When monoclinic CaGaN2Na (space group P2/m, monoclinic) is calculated with r2SCAN+rVV10, the average volume per atom is 13.3 Å^3/atom.
We ran r²SCAN on cubic CoCs2F6Rb (space group Fm-3m, cubic) and found that its average volume per atom is 18.5 Å^3/atom.
We ran r2SCAN+rVV10 on RaTiS3 (space group C2221) and found that its average volume per atom is 23.8 Å^3/atom.
When monoclinic MnNiO5P (space group C2/c, monoclinic) is calculated with r2SCAN+U, the average volume per atom is 10.8 Å^3/atom.
When rhombohedral EuK4Si2Te6 (space group R3, rhombohedral) is calculated with GGA-PBE, the average volume per atom is 37.8 Å^3/atom.
When orthorhombic FeO6RbTi2 (space group Cmcm, orthorhombic) is calculated with r²SCAN, the average volume per atom is 13.9 Å^3/atom.
We ran r²SCAN on cubic F6FeK2V (space group Fm-3m, cubic) and found that its average volume per atom is 13.9 Å^3/atom.
When Ge3B4O8S4 (space group P1) is calculated with GGA-PBE, the average volume per atom is 27.6 Å^3/atom.
We ran r²SCAN on α-divanadium carbide and found that its average volume per atom is 10.8 Å^3/atom. Experimentally, V2C (Pbcn) has a volume of 10.99 Å³/atom (diffraction).
When LuTaGe (space group I4/mmm) is calculated with r²SCAN, the average volume per atom is 20.0 Å^3/atom.
When rhombohedral Br6TcV (space group R3, rhombohedral) is calculated with r2SCAN+rVV10, the average volume per atom is 26.7 Å^3/atom.
We ran r2SCAN+D4 on triclinic AlBi2Br5S2 (space group P-1, triclinic) and found that its average volume per atom is 33.5 Å^3/atom.
When tetragonal Ge2O7Sr2Zn (space group P-421m, tetragonal) is calculated with r²SCAN, the average volume per atom is 14.8 Å^3/atom. Measurements on it find a volume of 14.75 Å³/atom (diffraction).
When cubic Al3Cu3Zr2 (space group Im-3m, cubic) is calculated with r²SCAN, the average volume per atom is 16.0 Å^3/atom.
When monoclinic CoF6KPd (space group P2/m, monoclinic) is calculated with r2SCAN+U, the average volume per atom is 14.7 Å^3/atom.
We ran r2SCAN+U on monoclinic CoNd2O6Pt (space group P21/c, monoclinic) and found that its average volume per atom is 12.3 Å^3/atom.